{"formula": "low quartz (SiO₂)", "case": "P = 20 GPa", "xc": "non-SCC DFTB (tight binding)", "V/N [Å³/atom]": 9.3, "experiment": "SiO2 (P3221) at ambient pressure: volume 12.54 Å³/atom (diffraction)"}
{"formula": "alpha-Ga₂O₃", "xc": "DFT-PBE", "V/N [Å³/atom]": 10.1, "experiment": "Ga2O3 (C2/m): volume 10.44 Å³/atom (273 K, diffraction)"}
{"formula": "Ga3AlO6", "sg": "Cm", "case": "-3% biaxial strain in the (001) plane", "xc": "PET-OMat-S (machine-learned potential)", "V/N [Å³/atom]": 10.2}
{"formula": "MgS₂", "sg": "#166", "xc": "r2SCAN+D4", "V/N [Å³/atom]": 20.3}
{"formula": "CaKCO₃F", "sg": "#187", "case": "biaxial ε∥ = -2.4%, (0001) plane", "xc": "DFT-PBEsol", "V/N [Å³/atom]": 13.7, "experiment": "unstrained CaKCO3F (P-6m2): volume 14.34 Å³/atom (295 K, diffraction)"}
{"formula": "AlGaNP", "sg": "#156", "xc": "DFT-PBEsol", "V/N [Å³/atom]": 15.0}
{"formula": "Mg₃SiGe₂N₆", "sg": "#12", "xc": "DFT (LDA)", "V/N [Å³/atom]": 8.9}
{"formula": "TiZrSrBaO₆", "sg": "#47", "xc": "SevenNet-0 (machine-learned potential)", "V/N [Å³/atom]": 13.9}
{"formula": "ZnCd₄Se₄Te", "sg": "#160", "case": "under uniaxial strain of +2% in the [0001] direction", "xc": "Stillinger-Weber (force field)", "V/N [Å³/atom]": 28.0}
{"formula": "SnPbSe₂", "sg": "#166", "xc": "DFT-PBE", "V/N [Å³/atom]": 28.8}
{"formula": "NaS", "sg": "#194", "case": "starting prototype: NiAs", "xc": "DFT-PBE", "V/N [Å³/atom]": 20.6, "experiment": "NaS (R-3m): volume 26.23 Å³/atom (diffraction)"}
{"formula": "Sn3SiGe4", "sg": "Amm2", "case": "+0.8% uniaxial strain along [001]", "xc": "DFT-PBE", "V/N [Å³/atom]": 28.1}
{"formula": "NiPtCo₂Fe₂", "sg": "#38", "case": "biaxial ε∥ = +1.2%, (010) plane", "xc": "DFT-PBEsol", "V/N [Å³/atom]": 11.7}
{"formula": "MoWCr₂N₄", "sg": "#156", "case": "P3m1-ordered, unlike-pair fraction 4%", "xc": "MACE-MPA-0 (machine-learned potential)", "V/N [Å³/atom]": 9.2}
{"formula": "V2MoRu3Si3", "sg": "Amm2", "xc": "DFT-PBEsol", "V/N [Å³/atom]": 13.5}
{"formula": "Zn2PI", "sg": "P3m1", "xc": "DFT (LDA)", "V/N [Å³/atom]": 24.2}